DFT results

* TiSi₃O₈ (space group R3̄m, rhombohedral), ordered R3̄m structure with 38% unlike-atom pairs: GGA-PBE formation enthalpy -2.64 eV per atom
* 3C-SiC (space group F-43m), -2% biaxial strain in the (001) plane: GGA-PBE average volume per atom 10.2 A^3/atom [experiment: unstrained SiC (F-43m): volume = 10.35 Å³/atom (diffraction)]
* LaLuScAlO₆ (space group R3, rhombohedral): MACE-MPA-0 (machine-learned potential) incompressibility 121 GPa
* LaBiSc₂O₆ (space group R32, rhombohedral): RPBE formation enthalpy -2.81 eV per atom
* Hf₂NbO₆ (space group P3̄m1, trigonal): SevenNet-l3i5 (machine-learned potential) elastic stiffness c44 148.6 GPa, Poisson's ratio νH in the Hill approximation 0.333, vL (polycrystal) 6.443 km/s, S-wave velocity of the polycrystalline material 3.221 km/s, θD from elastic constants 486.2 K
* Sn₃PtS₈ (space group R3̄m, rhombohedral): GGA-PBE calculated band gap Eg 0.99 eV
* NiCuAl₂ (space group R3m, rhombohedral): EAM (force field) (remark: doubtful: it relaxed to a cell whose proportions differ from the given one's by over 8%) elastic stiffness c44 30.76 GPa, Poisson's ratio νH in the Hill approximation 0.336, vL (polycrystal) 4.826 km/s, S-wave velocity of the polycrystalline material 2.400 km/s, θD from elastic constants 331.8 K
* Sr₃Hf₂ZrO₉ (space group P4/mmm, tetragonal), biaxially strained by +3% in the (001) plane, cell otherwise fixed: r²SCAN mean nearest-neighbor separation 2.261 Å, minimum first-shell coordination distance d_min of Hf 2.048 Å, longest Hf–X distance (X = first-shell neighbor) 2.122 Å
* Sr₂HfTiO₆ (space group I4/m, tetragonal): r²SCAN (remark: doubtful) electron band mass 0.84 m_0
* rutile SnO2 (space group P42/mnm), at 6 GPa: GGA-PBEsol calculated band gap Eg 0.63 eV [experiment: SnO2 (P42/mnm): band gap = 3.7 eV (n-type)]
* Pt₂Ni₂SiGe₃ (space group Pm, monoclinic): SevenNet-0 (machine-learned potential) (remark: without LO-TO splitting) highest Γ-point phonon frequency 359 1/cm
* PbSi₅Ge₄C₂ (space group Cm, monoclinic): r²SCAN lattice constant a 16.42 Å, lattice parameter b 3.734 Å, cell length c 7.486 Å, density 4.911 g/cc, mean nearest-neighbor separation 2.139 Å, lattice angle β of the conventional cell 102.6 degrees